Calculated properties

Within r2SCAN meta-GGA, rhombohedral Al4P3Sb (No. 160) (remark: without LO-TO splitting) is found to have an ω_max(Γ) of 458 1/cm.
Within r2SCAN+D3(BJ), cubic SrHe2TiF6 (No. 225) (keeping the CaHe2TiF6 lattice) is found to have a lowest zone-center optical phonon frequency (negative if imaginary) of -104.4 1/cm, a mean high-frequency relative permittivity of 2.105, a long-wavelength index of refraction (isotropic average) of 1.451 and a birefringence (ne − no) of 0.000.
Within TPSSh, ScInN2 (P4/nmm) (-0.75% biaxial strain in the (001) plane) is found to have a theoretical direct band gap of 1.339 eV.
Within r2SCAN meta-GGA, rhombohedral Ba4N2HCl (No. 166) (keeping the Sr4N2HCl lattice) (remark: doubtful) is found to have a mean high-frequency relative permittivity of 6.032 and a long-wavelength index of refraction (isotropic average) of 2.456.
TaIr2 (Cmcm) was studied in PBEsol+SOC, where its N(E) within ~0.2 eV of EF equals 0.753 states/eV per atom.
Within PET-OMat-S (machine-learned potential), orthorhombic Cs4Na2Li2Te3Se (No. 42) is found to have a VRH shear modulus G of 7.78 GPa, a modulus of elasticity (Hill average) of 19.78 GPa, a maximum zone-centre phonon frequency ω_max of the modelled cell of 246.2 1/cm, a ΔH_mix relative to Cs2NaLiTe2 (P-4m2) and Cs2NaLiSe2 (P-4m2) of 6.086 meV per atom, a νH of 0.272 and a vL (polycrystal) of 2.528 km s⁻¹.
Within GGA-PBEsol, tetragonal TaIr2Cu (No. 123) is found to have a N(E) within ~0.2 eV of EF of 0.191 states/eV per atom, a mean Fermi velocity ⟨vF⟩ of 5.578 10⁵ m/s, a VRH shear modulus G of 130.7 GPa, a modulus of elasticity (Hill average) of 341.2 GPa, a C11 of 417.0 GPa and a C12 of 206.7 GPa.
hexagonal BaMg7O8 (No. 187) was studied in AK13, where its mean high-frequency relative permittivity equals 3.262 and its long-wavelength index of refraction (isotropic average) equals 1.806.
Lu2RuNi3 (R-3m) was studied in HSE06 hybrid DFT, where its N(E) within ~0.2 eV of EF equals 0.691 states/eV per atom.
Within GGA-PBEsol, trigonal MgGeSe2 (No. 164) is found to have a K0 of 65 GPa.
Within GGA-PBEsol, Sr3CaO8 (P2) is found to have an E_f of -2.00 eV atom⁻¹.
Al4SbBi3 (P-43m) was studied in rSCAN, where its theoretical VBM–CBM gap equals 0.49 eV.
tetragonal Ti2Ru3PtAl2 (No. 119) was studied in GGA-PBEsol (remark: without LO-TO splitting), where its ω_max(Γ) equals 409 1/cm.
tetragonal CdNi2Si2 (No. 139) was studied in PET-OMat-S (machine-learned potential), where its lowest zone-center optical phonon frequency (negative if imaginary) equals 70.44 1/cm.
Within GGA-PBEsol, c-Zr3N4 is found to have a volume of 10.8 Å^3/atom. As measured, it has a volume of 10.94 Å³/atom (diffraction).
Co3PtN (Pm-3m) (+1% biaxial strain in the (001) plane) was studied in GGA-PBEsol, where its N(E) within ~0.2 eV of EF equals 1.031 states/eV per atom, its spin polarization around the Fermi energy equals -65.79 %, its maximum atom-resolved spin moment equals 1.514 μ_B, its energy relative to the unstrained structure equals 3.240 meV per atom and its average of the two in-plane principal stresses (tension taken as positive) equals 4.764 GPa.
cubic ScTiCo4 (No. 216) was studied in GGA-PBEsol (remark: without LO-TO splitting), where its ω_max(Γ) equals 362 1/cm.
tetragonal SrHfAu2 (No. 123) was studied in OFR2 (remark: doubtful), where its mean Fermi velocity ⟨vF⟩ equals 4.001 10⁵ m/s.
Within r2SCAN meta-GGA, akimotoite (MgSiO3) is found to have a volume of 8.8 Å^3/atom. Experiment gives MgSiO3 (R-3) a volume of 8.75 Å³/atom (diffraction).
orthorhombic Sc2Pt4ZnCd (No. 65) was studied in rSCAN, where its N(E) within ~0.4 eV of EF equals 0.320 states/eV per atom.
rhombohedral In6AlAs6P (No. 160) was studied in r2SCAN meta-GGA, where its electron effective mass m* equals 0.03 m_e.
Within r2SCAN meta-GGA, tetragonal Hf2PdCu2 (No. 139) is found to have a C33 of 180.7 GPa, a C44 of 46.29 GPa and a νH of 0.417.
monoclinic InSeO3F (No. 11) was studied in SevenNet-l3i5 (machine-learned potential), where its lowest zone-center optical phonon frequency (negative if imaginary) equals 55.81 1/cm.
tetragonal ScTaO4 (No. 119) (under uniaxial strain of -1.5% in the [001] direction) was studied in PET-OMAD-S (machine-learned potential) (remark: without LO-TO splitting), where its ω_max(Γ) equals 673 1/cm.
Au3CuAg2 (C2/m) was studied in PET-MAD-S 1.6 (machine-learned potential), where its K0 equals 113 GPa.
SnCGeSi5 (Pmm2) (+6.75% shear strain between [001] and [010]) was studied in r2SCAN meta-GGA, where its theoretical VBM–CBM gap equals 0.00 eV.
hexagonal La2Ni3Si (No. 187) was studied in HSE06 hybrid DFT (remark: doubtful: it includes the strain energy of another functional's geometry), where its E_f equals -0.49 eV atom⁻¹.
Within GGA-PBEsol, trigonal NaLiPdF6 (No. 149) (remark: doubtful) is found to have an electron effective mass m* of 4.56 m_e.
Within r2SCAN meta-GGA, monoclinic Sn3S2Se4 (No. 8) (biaxial ε∥ = +0.5%, (001) plane) is found to have a theoretical VBM–CBM gap of 1.05 eV.
Within LAK, TiTa5Pt2 (P-4m2) is found to have a volume of 17.5 Å^3/atom.
In2Au4PBi (I4/mmm) was studied in HISS (remark: doubtful: it relaxed to a cell whose proportions differ from the given one's by over 8%), where its N(E) within ~0.2 eV of EF equals 0.280 states/eV per atom.
Within BEEF-vdW, CoNi3Si8 (Pm-3m) (-1.5% uniaxial strain along [110]) is found to have a N(E) within ~0.4 eV of EF of 0.193 states/eV per atom, an energy relative to the unstrained structure of 1.949 meV per atom and a uniaxial normal stress (compression negative) of -2.971 GPa.